HgZnSeS [R3m] was studied in r2SCAN+rVV10, where its lattice thermal conductivity along a at 300 K by the Boltzmann equation in r2SCAN equals 2.01 W/(m K), its lattice thermal conductivity along b at 300 K by the Boltzmann equation in r2SCAN equals 2.01 W/(m K), its lattice thermal conductivity along c at 300 K by the Boltzmann equation in r2SCAN equals 0.87 W/(m K), its free path beyond which half of the heat is carried at 300 K by the Boltzmann equation in r2SCAN equals 10.4 nm, its mean lattice thermal conductivity with one isotope of each element at 300 K by the Boltzmann equation in r2SCAN equals 1.65 W/(m K) and its share of the heat-carrying phonons' scattering that is by four-phonon collisions at 300 K by the Boltzmann equation in r2SCAN equals 36.0 %.

SnMgCu2Te4 [I-42m, No. 121] was studied in r2SCAN, where its lattice thermal conductivity along a at 300 K by the Boltzmann equation in r2SCAN equals 6.37 W/(m K), its lattice thermal conductivity along b at 300 K by the Boltzmann equation in r2SCAN equals 6.37 W/(m K), its lattice thermal conductivity along c at 300 K by the Boltzmann equation in r2SCAN equals 5.32 W/(m K), its free path beyond which half of the heat is carried at 300 K by the Boltzmann equation in r2SCAN equals 115.0 nm, its mean lattice thermal conductivity with one isotope of each element at 300 K by the Boltzmann equation in r2SCAN equals 6.12 W/(m K) and its share of the heat-carrying phonons' scattering that is by four-phonon collisions at 300 K by the Boltzmann equation in r2SCAN equals 18.3 %.

InSiSe3 [P-31m, No. 162] was studied in r2SCAN+rVV10, where its lattice thermal conductivity along a at 300 K by the Boltzmann equation in r2SCAN equals 4.26 W/(m K), its lattice thermal conductivity along b at 300 K by the Boltzmann equation in r2SCAN equals 4.26 W/(m K), its lattice thermal conductivity along c at 300 K by the Boltzmann equation in r2SCAN equals 1.54 W/(m K), its free path beyond which half of the heat is carried at 300 K by the Boltzmann equation in r2SCAN equals 53.2 nm, its mean lattice thermal conductivity with one isotope of each element at 300 K by the Boltzmann equation in r2SCAN equals 3.39 W/(m K) and its share of the heat-carrying phonons' scattering that is by four-phonon collisions at 300 K by the Boltzmann equation in r2SCAN equals 5.3 %.

Within r2SCAN, gallium(III) telluride [Cc, No. 9] is found to have a lattice thermal conductivity along a at 300 K by the Boltzmann equation in r2SCAN of 3.52 W/(m K), a lattice thermal conductivity along b at 300 K by the Boltzmann equation in r2SCAN of 2.67 W/(m K), a lattice thermal conductivity along c at 300 K by the Boltzmann equation in r2SCAN of 3.74 W/(m K), a free path beyond which half of the heat is carried at 300 K by the Boltzmann equation in r2SCAN of 76.9 nm, a mean lattice thermal conductivity with one isotope of each element at 300 K by the Boltzmann equation in r2SCAN of 3.31 W/(m K) and a share of the heat-carrying phonons' scattering that is by four-phonon collisions at 300 K by the Boltzmann equation in r2SCAN of 11.4 %. Experimentally, Ga2Te3 (defect zinc blende, F-43m) has a thermal conductivity of 0.469 W/(m K) (lattice part).

VNaCs2O4 [P2_1/m, No. 11] was studied in r2SCAN+rVV10, where its lattice thermal conductivity along a at 300 K by the Boltzmann equation in r2SCAN equals 1.05 W/(m K), its lattice thermal conductivity along b at 300 K by the Boltzmann equation in r2SCAN equals 1.15 W/(m K), its lattice thermal conductivity along c at 300 K by the Boltzmann equation in r2SCAN equals 0.94 W/(m K), its free path beyond which half of the heat is carried at 300 K by the Boltzmann equation in r2SCAN equals 13.1 nm, its mean lattice thermal conductivity with one isotope of each element at 300 K by the Boltzmann equation in r2SCAN equals 1.05 W/(m K) and its share of the heat-carrying phonons' scattering that is by four-phonon collisions at 300 K by the Boltzmann equation in r2SCAN equals 23.2 %.

Zn2Ge2AsP3 [C2, No. 5] was studied in r2SCAN+rVV10, where its lattice thermal conductivity along a at 300 K by the Boltzmann equation in r2SCAN equals 28.35 W/(m K), its lattice thermal conductivity along b at 300 K by the Boltzmann equation in r2SCAN equals 26.65 W/(m K), its lattice thermal conductivity along c at 300 K by the Boltzmann equation in r2SCAN equals 30.69 W/(m K), its free path beyond which half of the heat is carried at 300 K by the Boltzmann equation in r2SCAN equals 374.6 nm, its mean lattice thermal conductivity with one isotope of each element at 300 K by the Boltzmann equation in r2SCAN equals 30.52 W/(m K) and its share of the heat-carrying phonons' scattering that is by four-phonon collisions at 300 K by the Boltzmann equation in r2SCAN equals 7.6 %.

Within r2SCAN, beta-NaFeO2-type magnesium silicon nitride is found to have a lattice thermal conductivity along a at 300 K by the Boltzmann equation in r2SCAN of 53.65 W/(m K), a lattice thermal conductivity along b at 300 K by the Boltzmann equation in r2SCAN of 60.83 W/(m K), a lattice thermal conductivity along c at 300 K by the Boltzmann equation in r2SCAN of 60.41 W/(m K), a free path beyond which half of the heat is carried at 300 K by the Boltzmann equation in r2SCAN of 215.6 nm, a mean lattice thermal conductivity with one isotope of each element at 300 K by the Boltzmann equation in r2SCAN of 61.00 W/(m K) and a share of the heat-carrying phonons' scattering that is by four-phonon collisions at 300 K by the Boltzmann equation in r2SCAN of 2.0 %. When MgSiN2 (Pna21) is measured, the thermal conductivity is 23 W/(m K) (polycrystal, 300 K).

Bi2Se2S [R-3m, No. 166] was studied in r2SCAN+D4, where its lattice thermal conductivity along a at 300 K by the Boltzmann equation in r2SCAN equals 2.94 W/(m K), its lattice thermal conductivity along b at 300 K by the Boltzmann equation in r2SCAN equals 2.94 W/(m K), its lattice thermal conductivity along c at 300 K by the Boltzmann equation in r2SCAN equals 0.88 W/(m K), its share of the heat-carrying phonons' scattering that is by four-phonon collisions at 300 K by the Boltzmann equation in r2SCAN equals 8.0 %, its free path beyond which half of the heat is carried at 300 K by the Boltzmann equation in r2SCAN equals 38.3 nm and its mean lattice thermal conductivity with one isotope of each element at 300 K by the Boltzmann equation in r2SCAN equals 2.26 W/(m K).

Zn2Na2Si2O7 [Ama2, No. 40] was studied in r2SCAN, where its lattice thermal conductivity along a at 300 K by the Boltzmann equation in r2SCAN equals 2.61 W/(m K), its lattice thermal conductivity along b at 300 K by the Boltzmann equation in r2SCAN equals 2.17 W/(m K), its lattice thermal conductivity along c at 300 K by the Boltzmann equation in r2SCAN equals 2.98 W/(m K), its free path beyond which half of the heat is carried at 300 K by the Boltzmann equation in r2SCAN equals 25.8 nm, its mean lattice thermal conductivity with one isotope of each element at 300 K by the Boltzmann equation in r2SCAN equals 2.60 W/(m K) and its share of the heat-carrying phonons' scattering that is by four-phonon collisions at 300 K by the Boltzmann equation in r2SCAN equals 15.8 %.

Within r2SCAN+rVV10, Au2BeSiTe4 [I-4, No. 82] is found to have a lattice thermal conductivity along a at 300 K by the Boltzmann equation in r2SCAN of 0.43 W/(m K), a lattice thermal conductivity along b at 300 K by the Boltzmann equation in r2SCAN of 0.43 W/(m K), a lattice thermal conductivity along c at 300 K by the Boltzmann equation in r2SCAN of 0.33 W/(m K), a free path beyond which half of the heat is carried at 300 K by the Boltzmann equation in r2SCAN of 6.1 nm, a mean lattice thermal conductivity with one isotope of each element at 300 K by the Boltzmann equation in r2SCAN of 0.41 W/(m K) and a share of the heat-carrying phonons' scattering that is by four-phonon collisions in r2SCAN with dispersion forces at 300 K of 29.8 %.

CdCu2GeTe3S [Cm, No. 8] was studied in r2SCAN, where its lattice thermal conductivity along a at 300 K by the Boltzmann equation in r2SCAN equals 4.21 W/(m K), its lattice thermal conductivity along b at 300 K by the Boltzmann equation in r2SCAN equals 3.91 W/(m K), its lattice thermal conductivity along c at 300 K by the Boltzmann equation in r2SCAN equals 3.76 W/(m K), its free path beyond which half of the heat is carried at 300 K by the Boltzmann equation in r2SCAN equals 112.7 nm, its mean lattice thermal conductivity with one isotope of each element at 300 K by the Boltzmann equation in r2SCAN equals 3.88 W/(m K) and its share of the heat-carrying phonons' scattering that is by four-phonon collisions at 300 K by the Boltzmann equation in r2SCAN equals 13.2 %.

HfRb4O4 [P2_1/c, No. 14] was studied in r2SCAN, where its lattice thermal conductivity along a at 300 K by the Boltzmann equation in r2SCAN equals 0.71 W/(m K), its lattice thermal conductivity along b at 300 K by the Boltzmann equation in r2SCAN equals 0.72 W/(m K), its lattice thermal conductivity along c at 300 K by the Boltzmann equation in r2SCAN equals 0.83 W/(m K), its free path beyond which half of the heat is carried at 300 K by the Boltzmann equation in r2SCAN equals 9.9 nm, its mean lattice thermal conductivity with one isotope of each element at 300 K by the Boltzmann equation in r2SCAN equals 0.76 W/(m K) and its share of the heat-carrying phonons' scattering that is by four-phonon collisions at 300 K by the Boltzmann equation in r2SCAN equals 13.6 %.

Within r2SCAN, Nb3GaN [Cmcm] (remark: without scattering by electrons; metallic, and in good metals electrons carry most of the heat; the lattice part leaves out scattering by electrons, so may be too high) is found to have a lattice thermal conductivity along a at 300 K by the Boltzmann equation in r2SCAN of 19.74 W/(m K), a lattice thermal conductivity along b at 300 K by the Boltzmann equation in r2SCAN of 11.57 W/(m K), a lattice thermal conductivity along c at 300 K by the Boltzmann equation in r2SCAN of 16.15 W/(m K), a mean lattice thermal conductivity with one isotope of each element at 300 K by the Boltzmann equation in r2SCAN of 15.98 W/(m K) and a lattice thermal conductivity in its best direction at 300 K by the Boltzmann equation in r2SCAN of 19.74 W/(m K).

wolframite-type magnesium tungstate [P2/c, No. 13] was studied in r2SCAN, where its lattice thermal conductivity along a at 300 K by the Boltzmann equation in r2SCAN equals 6.90 W/(m K), its lattice thermal conductivity along b at 300 K by the Boltzmann equation in r2SCAN equals 5.29 W/(m K), its lattice thermal conductivity along c at 300 K by the Boltzmann equation in r2SCAN equals 10.20 W/(m K), its free path beyond which half of the heat is carried at 300 K by the Boltzmann equation in r2SCAN equals 30.0 nm, its mean lattice thermal conductivity with one isotope of each element at 300 K by the Boltzmann equation in r2SCAN equals 7.54 W/(m K) and its share of the heat-carrying phonons' scattering that is by four-phonon collisions at 300 K by the Boltzmann equation in r2SCAN equals 4.4 %.

Nb2Mg4O9 [P-3c1, No. 165] was studied in r2SCAN, where its lattice thermal conductivity along a at 300 K by the Boltzmann equation in r2SCAN equals 7.43 W/(m K), its lattice thermal conductivity along b at 300 K by the Boltzmann equation in r2SCAN equals 7.43 W/(m K), its lattice thermal conductivity along c at 300 K by the Boltzmann equation in r2SCAN equals 7.99 W/(m K), its free path beyond which half of the heat is carried at 300 K by the Boltzmann equation in r2SCAN equals 49.0 nm, its mean lattice thermal conductivity with one isotope of each element at 300 K by the Boltzmann equation in r2SCAN equals 7.68 W/(m K) and its share of the heat-carrying phonons' scattering that is by four-phonon collisions at 300 K by the Boltzmann equation in r2SCAN equals 5.0 %.

Sm2C3N6 [C2/m, No. 12] was studied in r2SCAN, where its lattice thermal conductivity along a at 300 K by the Boltzmann equation in r2SCAN equals 5.60 W/(m K), its lattice thermal conductivity along b at 300 K by the Boltzmann equation in r2SCAN equals 6.97 W/(m K), its lattice thermal conductivity along c at 300 K by the Boltzmann equation in r2SCAN equals 11.06 W/(m K), its free path beyond which half of the heat is carried at 300 K by the Boltzmann equation in r2SCAN equals 37.9 nm, its mean lattice thermal conductivity with one isotope of each element at 300 K by the Boltzmann equation in r2SCAN equals 8.09 W/(m K) and its share of the heat-carrying phonons' scattering that is by four-phonon collisions at 300 K by the Boltzmann equation in r2SCAN equals 13.2 %.

In2AgAsTe2 [I-4m2, No. 119] was studied in r2SCAN+rVV10, where its lattice thermal conductivity along a at 300 K by the Boltzmann equation in r2SCAN equals 2.31 W/(m K), its lattice thermal conductivity along b at 300 K by the Boltzmann equation in r2SCAN equals 2.31 W/(m K), its lattice thermal conductivity along c at 300 K by the Boltzmann equation in r2SCAN equals 1.22 W/(m K), its free path beyond which half of the heat is carried at 300 K by the Boltzmann equation in r2SCAN equals 18.1 nm, its mean lattice thermal conductivity with one isotope of each element at 300 K by the Boltzmann equation in r2SCAN equals 1.95 W/(m K) and its share of the heat-carrying phonons' scattering that is by four-phonon collisions at 300 K by the Boltzmann equation in r2SCAN equals 29.1 %.

HoMoN2 [Pnma] was studied in r2SCAN (remark: without scattering by electrons; metallic, and in good metals electrons carry most of the heat; the lattice part leaves out scattering by electrons, so may be too high), where its lattice thermal conductivity along a at 300 K by the Boltzmann equation in r2SCAN equals 18.70 W/(m K), its lattice thermal conductivity along b at 300 K by the Boltzmann equation in r2SCAN equals 32.75 W/(m K), its lattice thermal conductivity along c at 300 K by the Boltzmann equation in r2SCAN equals 16.01 W/(m K), its mean lattice thermal conductivity with one isotope of each element at 300 K by the Boltzmann equation in r2SCAN equals 23.58 W/(m K) and its lattice thermal conductivity in its best direction at 300 K by the Boltzmann equation in r2SCAN equals 32.75 W/(m K).

Mg3Cs2Te4 [Ibam, No. 72] was studied in r2SCAN+rVV10, where its lattice thermal conductivity along a at 300 K by the Boltzmann equation in r2SCAN equals 0.91 W/(m K), its lattice thermal conductivity along b at 300 K by the Boltzmann equation in r2SCAN equals 0.84 W/(m K), its lattice thermal conductivity along c at 300 K by the Boltzmann equation in r2SCAN equals 0.64 W/(m K), its free path beyond which half of the heat is carried at 300 K by the Boltzmann equation in r2SCAN equals 11.6 nm, its mean lattice thermal conductivity with one isotope of each element at 300 K by the Boltzmann equation in r2SCAN equals 0.81 W/(m K) and its share of the heat-carrying phonons' scattering that is by four-phonon collisions at 300 K by the Boltzmann equation in r2SCAN equals 15.7 %.

ZnCu2SiTe2Se2 [Fmm2, No. 42] was studied in r2SCAN+rVV10, where its lattice thermal conductivity along a at 300 K by the Boltzmann equation in r2SCAN equals 5.73 W/(m K), its lattice thermal conductivity along b at 300 K by the Boltzmann equation in r2SCAN equals 6.55 W/(m K), its lattice thermal conductivity along c at 300 K by the Boltzmann equation in r2SCAN equals 5.38 W/(m K), its free path beyond which half of the heat is carried at 300 K by the Boltzmann equation in r2SCAN equals 109.5 nm, its mean lattice thermal conductivity with one isotope of each element at 300 K by the Boltzmann equation in r2SCAN equals 5.98 W/(m K) and its share of the heat-carrying phonons' scattering that is by four-phonon collisions at 300 K by the Boltzmann equation in r2SCAN equals 13.8 %.

Within r2SCAN+rVV10, Sn3S4 [C2/m, No. 12] is found to have a lattice thermal conductivity along a at 300 K by the Boltzmann equation in r2SCAN of 1.21 W/(m K), a lattice thermal conductivity along b at 300 K by the Boltzmann equation in r2SCAN of 2.20 W/(m K), a lattice thermal conductivity along c at 300 K by the Boltzmann equation in r2SCAN of 0.66 W/(m K), a free path beyond which half of the heat is carried at 300 K by the Boltzmann equation in r2SCAN of 6.4 nm, a mean lattice thermal conductivity with one isotope of each element at 300 K by the Boltzmann equation in r2SCAN of 1.33 W/(m K) and a share of the heat-carrying phonons' scattering that is by four-phonon collisions at 300 K by the Boltzmann equation in r2SCAN of 17.4 %.

Within r2SCAN+rVV10, AlIn2As3 [I-4m2, No. 119] is found to have a lattice thermal conductivity along a at 300 K by the Boltzmann equation in r2SCAN of 20.22 W/(m K), a lattice thermal conductivity along b at 300 K by the Boltzmann equation in r2SCAN of 20.22 W/(m K), a lattice thermal conductivity along c at 300 K by the Boltzmann equation in r2SCAN of 12.76 W/(m K), a free path beyond which half of the heat is carried at 300 K by the Boltzmann equation in r2SCAN of 268.3 nm, a mean lattice thermal conductivity with one isotope of each element at 300 K by the Boltzmann equation in r2SCAN of 17.76 W/(m K) and a share of the heat-carrying phonons' scattering that is by four-phonon collisions at 300 K by the Boltzmann equation in r2SCAN of 15.2 %.

Within r2SCAN, W4SrO12 [Im-3m, No. 229] (remark: without scattering by electrons; metallic, and in good metals electrons carry most of the heat; the lattice part leaves out scattering by electrons, so may be too high) is found to have a lattice thermal conductivity along a at 300 K by the Boltzmann equation in r2SCAN of 18.95 W/(m K), a lattice thermal conductivity along b at 300 K by the Boltzmann equation in r2SCAN of 18.95 W/(m K), a lattice thermal conductivity along c at 300 K by the Boltzmann equation in r2SCAN of 18.95 W/(m K), a mean lattice thermal conductivity with one isotope of each element at 300 K by the Boltzmann equation in r2SCAN of 19.04 W/(m K) and a lattice thermal conductivity in its best direction at 300 K by the Boltzmann equation in r2SCAN of 18.95 W/(m K).

CsLaZnTe3 [Cmcm] was studied in r2SCAN+rVV10, where its lattice thermal conductivity along a at 300 K by the Boltzmann equation in r2SCAN equals 1.45 W/(m K), its lattice thermal conductivity along b at 300 K by the Boltzmann equation in r2SCAN equals 0.39 W/(m K), its lattice thermal conductivity along c at 300 K by the Boltzmann equation in r2SCAN equals 0.81 W/(m K), its free path beyond which half of the heat is carried at 300 K by the Boltzmann equation in r2SCAN equals 12.2 nm, its mean lattice thermal conductivity with one isotope of each element at 300 K by the Boltzmann equation in r2SCAN equals 0.89 W/(m K) and its share of the heat-carrying phonons' scattering that is by four-phonon collisions at 300 K by the Boltzmann equation in r2SCAN equals 11.1 %.

Within r2SCAN+rVV10, chalcopyrite SnMgP2 is found to have a lattice thermal conductivity along a at 300 K by the Boltzmann equation in r2SCAN of 17.86 W/(m K), a lattice thermal conductivity along b at 300 K by the Boltzmann equation in r2SCAN of 17.86 W/(m K), a lattice thermal conductivity along c at 300 K by the Boltzmann equation in r2SCAN of 20.34 W/(m K), a free path beyond which half of the heat is carried at 300 K by the Boltzmann equation in r2SCAN of 240.0 nm, a mean lattice thermal conductivity with one isotope of each element at 300 K by the Boltzmann equation in r2SCAN of 19.71 W/(m K) and a share of the heat-carrying phonons' scattering that is by four-phonon collisions at 300 K by the Boltzmann equation in r2SCAN of 8.3 %.

Within r2SCAN, ZnSiAsP [I2_12_12_1, No. 24] is found to have a lattice thermal conductivity along a at 300 K by the Boltzmann equation in r2SCAN of 20.62 W/(m K), a lattice thermal conductivity along b at 300 K by the Boltzmann equation in r2SCAN of 20.12 W/(m K), a lattice thermal conductivity along c at 300 K by the Boltzmann equation in r2SCAN of 19.06 W/(m K), a free path beyond which half of the heat is carried at 300 K by the Boltzmann equation in r2SCAN of 302.5 nm, a mean lattice thermal conductivity with one isotope of each element at 300 K by the Boltzmann equation in r2SCAN of 20.62 W/(m K) and a share of the heat-carrying phonons' scattering that is by four-phonon collisions in r2SCAN at 300 K of 6.44 %.

Within r2SCAN+rVV10, lead(IV) sulfide [P-3m1, No. 164] is found to have a lattice thermal conductivity along a at 300 K by the Boltzmann equation in r2SCAN of 5.51 W/(m K), a lattice thermal conductivity along b at 300 K by the Boltzmann equation in r2SCAN of 5.51 W/(m K), a lattice thermal conductivity along c at 300 K by the Boltzmann equation in r2SCAN of 1.26 W/(m K), a free path beyond which half of the heat is carried at 300 K by the Boltzmann equation in r2SCAN of 22.8 nm, a mean lattice thermal conductivity with one isotope of each element at 300 K by the Boltzmann equation in r2SCAN of 4.10 W/(m K) and a share of the heat-carrying phonons' scattering that is by four-phonon collisions at 300 K by the Boltzmann equation in r2SCAN of 6.9 %.

Mo3AlMgLiO12 [P-1, No. 2] was studied in r2SCAN, where its lattice thermal conductivity along a at 300 K by the Boltzmann equation in r2SCAN equals 1.81 W/(m K), its lattice thermal conductivity along b at 300 K by the Boltzmann equation in r2SCAN equals 1.73 W/(m K), its lattice thermal conductivity along c at 300 K by the Boltzmann equation in r2SCAN equals 1.51 W/(m K), its free path beyond which half of the heat is carried at 300 K by the Boltzmann equation in r2SCAN equals 17.3 nm, its mean lattice thermal conductivity with one isotope of each element at 300 K by the Boltzmann equation in r2SCAN equals 1.68 W/(m K) and its share of the heat-carrying phonons' scattering that is by four-phonon collisions at 300 K by the Boltzmann equation in r2SCAN equals 27.6 %.

CuZn2AlTe4 [I-42m] was studied in r2SCAN, where its lattice thermal conductivity along a at 300 K by the Boltzmann equation in r2SCAN equals 11.34 W/(m K), its lattice thermal conductivity along b at 300 K by the Boltzmann equation in r2SCAN equals 11.34 W/(m K), its lattice thermal conductivity along c at 300 K by the Boltzmann equation in r2SCAN equals 11.22 W/(m K), its free path beyond which half of the heat is carried at 300 K by the Boltzmann equation in r2SCAN equals 204.9 nm, its mean lattice thermal conductivity with one isotope of each element at 300 K by the Boltzmann equation in r2SCAN equals 11.59 W/(m K) and its share of the heat-carrying phonons' scattering that is by four-phonon collisions at 300 K by the Boltzmann equation in r2SCAN equals 15.0 %.

Within r2SCAN+rVV10, AlBa3Sb3 [Cmce, No. 64] is found to have a lattice thermal conductivity along a at 300 K by the Boltzmann equation in r2SCAN of 1.04 W/(m K), a lattice thermal conductivity along b at 300 K by the Boltzmann equation in r2SCAN of 1.25 W/(m K), a lattice thermal conductivity along c at 300 K by the Boltzmann equation in r2SCAN of 1.24 W/(m K), a free path beyond which half of the heat is carried at 300 K by the Boltzmann equation in r2SCAN of 24.1 nm, a mean lattice thermal conductivity with one isotope of each element at 300 K by the Boltzmann equation in r2SCAN of 1.18 W/(m K) and a share of the heat-carrying phonons' scattering that is by four-phonon collisions at 300 K by the Boltzmann equation in r2SCAN of 6.7 %.

ordered ZnTe0.25Se0.75 [R3m, No. 160] was studied in r2SCAN+rVV10, where its lattice thermal conductivity along a at 300 K by the Boltzmann equation in r2SCAN equals 13.08 W/(m K), its lattice thermal conductivity along b at 300 K by the Boltzmann equation in r2SCAN equals 13.08 W/(m K), its lattice thermal conductivity along c at 300 K by the Boltzmann equation in r2SCAN equals 10.22 W/(m K), its free path beyond which half of the heat is carried at 300 K by the Boltzmann equation in r2SCAN equals 126.5 nm, its mean lattice thermal conductivity with one isotope of each element at 300 K by the Boltzmann equation in r2SCAN equals 12.67 W/(m K) and its share of the heat-carrying phonons' scattering that is by four-phonon collisions at 300 K by the Boltzmann equation in r2SCAN equals 17.0 %.

Be2Ge2As3P [C2, No. 5] was studied in r2SCAN, where its lattice thermal conductivity along a at 300 K by the Boltzmann equation in r2SCAN equals 40.49 W/(m K), its lattice thermal conductivity along b at 300 K by the Boltzmann equation in r2SCAN equals 41.74 W/(m K), its lattice thermal conductivity along c at 300 K by the Boltzmann equation in r2SCAN equals 41.20 W/(m K), its free path beyond which half of the heat is carried at 300 K by the Boltzmann equation in r2SCAN equals 298.6 nm, its mean lattice thermal conductivity with one isotope of each element at 300 K by the Boltzmann equation in r2SCAN equals 44.93 W/(m K) and its share of the heat-carrying phonons' scattering that is by four-phonon collisions in r2SCAN at 300 K equals 5.34 %.